{"formula": "cubic perovskite strontium germanate", "xc": "PBEsol", "theoretical lowest direct bandgap [eV]": 1.005, "lab value": "smallest direct gap = 3.5 eV (cubic perovskite)"}
{"formula": "Ag5Co", "sg": "P4/mmm", "xc": "PET-OMat-S (machine-learned potential)", "ΔHf [eV per atom]": 0.2}
{"formula": "AuAl", "sg": "Pnma, No. 62", "xc": "r²SCAN", "ΔHf [eV per atom]": -0.4, "lab value": "AuAl (phase not stated): formation enthalpy = -18.5 kcal/mol (298 K)"}
{"formula": "InGa2AlP4", "sg": "P-42m", "xc": "r²SCAN", "mass density [g/cm^3]": 3.897, "⟨dNN⟩ [Å]": 2.395, "lattice parameter a [Å]": 5.562, "lattice constant c [Å]": 5.581, "avg. NN distance at the P site (4 neighbors) [Å]": 2.413}
{"formula": "Sr2AlO4", "sg": "I4/mmm, No. 139", "xc": "RPA@r2SCAN", "ΔHf [eV per atom]": -2.9}
{"formula": "LiAg2SbS4", "sg": "I-4, No. 82", "case": "uniaxial [110] strain of +1%, laterally clamped", "xc": "PBEsol", "lowest optical phonon frequency at Γ (imaginary shown as negative) [1/cm]": 28.71}
{"formula": "KScSe2", "sg": "R-3m, No. 166", "xc": "rev-vdW-DF2", "V/N [A^3/atom]": 26}
{"formula": "tin(II) bromide", "sg": "C2/m, No. 12", "case": "pressure: 4 GPa", "xc": "rVV10", "remark": "without LO-TO splitting", "highest-frequency Γ mode without LO–TO splitting [1/cm]": 164}
{"formula": "RbAg3Te2", "sg": "P-3m1", "case": "-0.8% biaxial strain in the (0001) plane", "xc": "HSE06", "theoretical bandgap [eV]": 2.4}
{"formula": "Pb4CdSTe4", "sg": "R-3m, No. 166", "case": "(0001) plane strained biaxially by -0.8%", "xc": "PET-OMAD-S (machine-learned potential)", "V/N [A^3/atom]": 30}
{"formula": "silver carbonate", "sg": "P21/m, No. 11", "xc": "PBEsol", "lowest optical phonon frequency at Γ (imaginary shown as negative) [1/cm]": 17.31}
{"formula": "CdY2Ag", "sg": "Fm-3m, No. 225", "xc": "N12", "lowest optical phonon frequency at Γ (imaginary shown as negative) [1/cm]": 65.98}
{"formula": "1T-titanium ditelluride", "sg": "P-3m1, No. 164", "case": "uniaxial strain ε = +1.5% along [1-100]", "xc": "r²SCAN", "DOS within ~0.2 eV of EF [states/eV per atom]": 0.426, "mean carrier speed at the Fermi energy [10⁵ m/s]": 3.896}
{"formula": "Cs3AgAuCl2Br3", "sg": "I4mm", "xc": "LDA", "mh* (harmonic average over directions) [mₑ]": 1.948}
{"formula": "Pb3ZnSTe3", "sg": "Amm2, No. 38", "xc": "r²SCAN", "remark": "doubtful", "isotropic average of the lattice thermal conductivity tensor at 300 K [W m-1 K-1]": 0.622, "average κL at 300 K (isotopically pure) [W m-1 K-1]": 0.625}
{"formula": "HfNi6Sn", "sg": "P4/mmm, No. 123", "xc": "HSE06", "V/N [A^3/atom]": 13}
{"formula": "In2P2S2Te5Se", "sg": "P1, No. 1", "xc": "LDA", "theoretical bandgap [eV]": 0.6}
{"formula": "PbSi3Ge4", "sg": "P3m1, No. 156", "xc": "PET-OMat-S (machine-learned potential)", "V/N [A^3/atom]": 24}
{"formula": "Pb2Sn2S3Se", "sg": "R-3m, No. 166", "case": "uniaxial strain ε = -3% along [0001]", "xc": "PBEsol", "strain-induced change in total energy [meV per atom]": 3.636, "uniaxial tensile stress (negative in compression) [GPa]": -1.491}
{"formula": "TeOF2", "sg": "Pca21, No. 29", "xc": "HSE06+D3(BJ)", "ΔHf [eV per atom]": -1.7}
{"formula": "Au2AgIn2Sn", "sg": "P-4m2", "case": "-2.25% biaxial strain in the (001) plane", "xc": "r²SCAN", "remark": "doubtful", "strain-induced change in total energy [meV per atom]": 2.679}
{"formula": "KRbO", "sg": "P4/nmm, No. 129", "xc": "HSE06", "lowest optical phonon frequency at Γ (imaginary shown as negative) [1/cm]": -51.07}
{"formula": "Ba2AlAu", "sg": "P3m1, No. 156", "xc": "r²SCAN", "V/N [A^3/atom]": 42}
{"formula": "LaAgZnAs2", "sg": "P3m1, No. 156", "xc": "HSE12s", "theoretical lowest direct bandgap [eV]": 0.834}
{"formula": "ScGeSbSe4", "sg": "R3m, No. 160", "xc": "LDA", "V/N [A^3/atom]": 23}
{"formula": "magnesium indium telluride", "sg": "I-42m, No. 121", "xc": "r²SCAN", "mass density [g/cm^3]": 5.035, "⟨dNN⟩ [Å]": 2.813, "lattice parameter a [Å]": 6.282, "lattice constant c [Å]": 12.78, "avg. NN distance at the Te site (3 neighbors) [Å]": 2.817, "lab value": "density = 5.39 g/cm³ (β-Cu2HgI4 type), a = 6.15, c = 12.3 Å (β-Cu2HgI4 type, X-ray diffraction)"}
{"formula": "WMo3Se8", "sg": "P-6m2", "case": "+0.75% uniaxial strain along [11-20]", "xc": "r2SCAN+D3(BJ)", "remark": "without LO-TO splitting", "highest-frequency Γ mode without LO–TO splitting [1/cm]": 356}
{"formula": "PbCdSSe", "sg": "P63mc, No. 186", "xc": "SCAN", "V/N [A^3/atom]": 32}
{"formula": "LuBrI2", "sg": "P21/m, No. 11", "case": "(010) plane strained biaxially by +0.75%", "xc": "r2SCAN+D3(BJ)", "theoretical bandgap [eV]": 2.9}
{"formula": "CrVO4-type indium phosphate", "xc": "OFR2", "remark": "doubtful: it relaxed to a cell whose proportions differ from the given one's by over 8%", "V/N [A^3/atom]": 11, "lab value": "volume = 11.75 Å³/atom (diffraction)"}
{"formula": "CdZnSeTe", "sg": "P3m1, No. 156", "xc": "BLYP", "theoretical bandgap [eV]": 0.0}
{"formula": "Au3Cu", "sg": "I4/mmm", "xc": "r²SCAN", "V/N [A^3/atom]": 16, "lab value": "Au3Cu (Pm-3m): volume = 15.58 Å³/atom (diffraction)"}